DFT results

formula, space group, case, experiment, method, V/N [Å^3/atom]
lutetium tin oxide Lu2SnO, P4/nmm, +1.5% [110] uniaxial strain, -, SevenNet-l3i5 (machine-learned potential), 20.5
Mo-Ni compound MoNi7, Fm-3m, -, -, EAM (force field), 11.4
Pb3SnSe2Te2, R3m, -, -, GGA-PBEsol, 30.3
Ti4IrNi3, R-3m, -0.8% biaxial strain in the (0001) plane, -, HSE, 13.7
Hg-Cu compound HgCu5, P-62m, -, -, BLYP, 13.9
InGa3N2As2, R3m, 8 GPa, -, WC, 16.7
Nb-Mo-Pt compound Nb6Mo5Pt, Immm, -, -, SOGGA11, 16.5
In4BAs3Sb2, R3m, under biaxial strain of +1.5% in the (11-20) plane, -, BEEF-vdW, 29.8
Sb2Te3, P-3m1, +1% [1-100] uniaxial strain, "unstrained Sb2Te3 (R-3m): volume 31.97 Å³/atom (302 K, diffraction)", rev-vdW-DF2, 33.6
M-type LuTaO4, -, under biaxial strain of +0.5% in the (001) plane, unstrained LuTaO4 (P2/c): volume 11.92 Å³/atom (diffraction), GGA-PBEsol, 11.8
magnesium mercury lead phosphide MgHgPb2P4, I-4, -, -, HSE, 26.4
niobium vanadium nitride Nb2VN3, R32, +0.8% [1-100] uniaxial strain, -, GGA-PBEsol, 10.0
Mn5Fe4Rh, P4/mmm, -, -, GGA-PBEsol, 11.2
Bi2InS4I, C2/m, under biaxial strain of -1.5% in the (001) plane, -, PET-MAD-S 1.6 (machine-learned potential), 26.8
sodium magnesium indium selenide NaMg2InSe4, Ama2, -, -, PET-MAD-S 1.6+D3(BJ) (machine-learned potential), 27.7
Mn2CrGeS6, R3, -, -, MACE-MPA-0 (machine-learned potential), 18.0